DFT results

formula & symmetry & system & functional & remark & result & experimental value \\
\hline
vacancy-ordered double perovskite SnCs2Cl6 & Fm-3m & - & DFT (PBE) & - & volume 34.4 Å³ per atom & volume = 30.78 Å³/atom (diffraction) \\
Na3As-type K3As & - & - & PET-OMAD-S (machine-learned potential) & - & elastic constant C44 5.09 GPa; Poisson's ratio (Hill average) 0.289; longitudinal speed of sound in a polycrystal 3.179 km/s; transverse speed of sound in a polycrystal 1.730 km/s; elastic Debye temperature 173.3 K & - \\
Mg2Ni5B2Ge & P4/mbm & - & DFT (PBE) & - & volume 11.2 Å³ per atom & - \\
NbAlO4 & P-4m2 & at 5 GPa & DFT (PBE) & doubtful & hole mass (harmonic mean over directions) 1.080 m_e & - \\
ordered Ba0.5Ca0.5TiO3 & Imm2 & -3% uniaxial strain along [100] & rigid-ion Morse (force field) & doubtful & volume 12.0 Å³ per atom & - \\
CoW2B2 & Immm & +1% uniaxial strain along [100], other dimensions held & DFT (PBE) & - & density of states within about 0.2 eV of the Fermi level 0.484 states/eV per atom & - \\
ordered MgSe0.25Te0.75 & P3m1 & -1% biaxial strain in the (0001) plane & PET-MAD-S 1.6 (machine-learned potential) & - & energy relative to the unstrained cell 1.280 meV/atom; mean in-plane stress, positive in tension -0.663 GPa & - \\
Sn2ScKO6 & Amm2 & - & revTPSS & - & hole mass (harmonic mean over directions) 1.599 m_e & - \\